{"formula": "RbYS₂", "sg": "P3̄m1", "xc": "hybrid DFT (HSE06)", "calculated minimum direct energy gap [eV]": 3.809}
{"formula": "LiIBr₂", "sg": "P6₃/mmc", "case": "-1% uniaxial strain parallel to [11̄00]", "xc": "revPBE0", "calculated minimum direct energy gap [eV]": 2.503}
{"formula": "BeSe", "sg": "P4₂/mnm", "case": "+2% uniaxial strain parallel to [001]", "lab value": "unstrained BeSe (zincblende, F-43m): smallest direct gap = 5.5 eV (direct gap at zone centre)", "xc": "PBEsol0", "calculated minimum direct energy gap [eV]": 4.612, "elastic strain energy [meV per atom]": 2.845, "uniaxial stress σ (positive in tension) [GPa]": 2.731}
{"formula": "CdAlAsSe", "sg": "R3m", "case": "-3% biaxial (0001) strain at constant perpendicular cell length", "xc": "DFT-PBEsol", "calculated minimum direct energy gap [eV]": 1.131}
{"formula": "CsRbK2Cd4As4", "sg": "C2/m", "case": "+2.4% uniaxial strain along [001]", "xc": "hybrid DFT (HSE06)", "calculated minimum direct energy gap [eV]": 0.378}
{"formula": "HgZn4Te5", "sg": "P3m1", "xc": "hybrid DFT (HSE06)", "calculated minimum direct energy gap [eV]": 1.172}
{"formula": "Ba2ScO3Cl", "sg": "P4/nmm", "xc": "M06", "calculated minimum direct energy gap [eV]": 5.841}
{"formula": "HfSeTe", "sg": "P3m1", "xc": "HSE12s", "calculated minimum direct energy gap [eV]": 1.338}
{"formula": "Cd₄Hg₃S₆Se", "sg": "R3m", "case": "under 4 GPa pressure", "xc": "HISS+SOC", "calculated minimum direct energy gap [eV]": 1.018}
{"formula": "ZnAl₂SeTe₃", "sg": "P1", "case": "-0.75% uniaxial strain parallel to [001]", "xc": "hybrid DFT (HSE06)", "calculated minimum direct energy gap [eV]": 2.529}
{"formula": "CaSiTeO₆", "sg": "P6̄c2", "xc": "revM06", "calculated minimum direct energy gap [eV]": 7.736}
{"formula": "BeAg2GeS4", "sg": "I-4", "case": "+2.25% shear strain between [110] and [001]", "xc": "DFT (LDA)", "calculated minimum direct energy gap [eV]": 1.284}
{"formula": "ordered Cd₀.₂₅Mg₀.₇₅Te", "sg": "Pmm2", "lab value": "Cd0.25Mg0.75Te (alloy, F-43m): band gap = 2.8 eV (film)", "xc": "PBEsol+D3(BJ)", "calculated minimum direct energy gap [eV]": 1.983}
{"formula": "Pb₂AlNbO₆", "sg": "Fm3̄m", "xc": "N12-SX", "calculated minimum direct energy gap [eV]": 3.941, "directional harmonic mean hole mass ⟨1/mh*⟩⁻¹ [m0]": 0.452}
{"formula": "Al₅P₂AsBi₂", "sg": "I4̄m2", "case": "in the unit cell of Al₅P₂AsSb₂", "xc": "DFT-PBEsol", "calculated minimum direct energy gap [eV]": 0.246}
{"formula": "Sn2HfSiO6", "sg": "R3", "case": "-2% biaxial strain in the (0001) plane", "xc": "hybrid DFT (HSE06)", "calculated minimum direct energy gap [eV]": 4.176}
{"formula": "YAlF6", "sg": "Fm-3m", "xc": "RS-DDH", "calculated minimum direct energy gap [eV]": 12.80}
{"formula": "MgZn₂STeSe", "sg": "C2", "xc": "DFT (r2SCAN)", "calculated minimum direct energy gap [eV]": 1.989}
{"formula": "MgTiO₃", "sg": "C2/m", "lab value": "MgTiO3 (geikielite, R-3): band gap = 3.7 eV", "xc": "AM05", "calculated minimum direct energy gap [eV]": 3.925}
{"formula": "HfSiC2", "sg": "Pmc21", "case": "-3.6% biaxial strain in the (001) plane, other dimensions held", "xc": "hybrid DFT (HSE06)", "calculated minimum direct energy gap [eV]": 0.991, "elastic strain energy [meV per atom]": 54.72, "average in-plane normal stress (+ tensile, − compressive) [GPa]": -20.70}
{"formula": "Sc₂InN₃", "sg": "P3̄m1", "xc": "r²SCAN0", "calculated minimum direct energy gap [eV]": 4.305}
{"formula": "stannite Cu2CdSnS4", "sg": "I-42m", "lab value": "band gap = 1.24 eV (stannite, 300 K, direct, average or recommended value)", "xc": "hybrid DFT (HSE06)", "calculated minimum direct energy gap [eV]": 1.189}
{"formula": "Li3SeH", "sg": "Pm-3m", "xc": "r²SCANh", "calculated minimum direct energy gap [eV]": 5.445}
{"formula": "CaFe2O4-type SrIn₂O₄", "case": "-3% biaxial (010) strain at constant perpendicular cell length", "lab value": "unstrained SrIn2O4 (tunnel structure, Pnma): band gap = 3.6 eV", "xc": "M05", "calculated minimum direct energy gap [eV]": 4.823}
{"formula": "yavapaiite-type BaGeP₂O₈", "xc": "DFT (LDA)", "calculated minimum direct energy gap [eV]": 4.244}
{"formula": "GeSi₂", "sg": "Imma", "case": "-0.5% uniaxial strain parallel to [010]", "xc": "hybrid DFT (HSE06)", "calculated minimum direct energy gap [eV]": 1.558}
{"formula": "Y₂ScInN₄", "sg": "P4/mmm", "case": "biaxially strained by -1.5% in the (001) plane", "xc": "hybrid DFT (HSE06)", "calculated minimum direct energy gap [eV]": 1.071, "elastic strain energy [meV per atom]": 7.705, "average in-plane normal stress (+ tensile, − compressive) [GPa]": -6.196}
{"formula": "Mg₂ZnCdTe₄", "sg": "I4̄", "xc": "DSH", "calculated minimum direct energy gap [eV]": 3.003}
{"formula": "Al₃NPAs", "sg": "Imm2", "xc": "LAK", "calculated minimum direct energy gap [eV]": 1.075}
{"formula": "GeSiC₃", "sg": "R3̄m", "xc": "optB88-vdW", "calculated minimum direct energy gap [eV]": 0.866}
{"formula": "MgCd₂ZnSe₄", "sg": "Pm", "case": "under 0.5 GPa pressure", "xc": "DD-RSH-CAM", "calculated minimum direct energy gap [eV]": 2.649}
{"formula": "K2NiF4-type Ca₂SiO₄", "sg": "I4/mmm", "case": "biaxially strained by +3% in the (100) plane", "xc": "DFT (r2SCAN)", "calculated minimum direct energy gap [eV]": 5.554}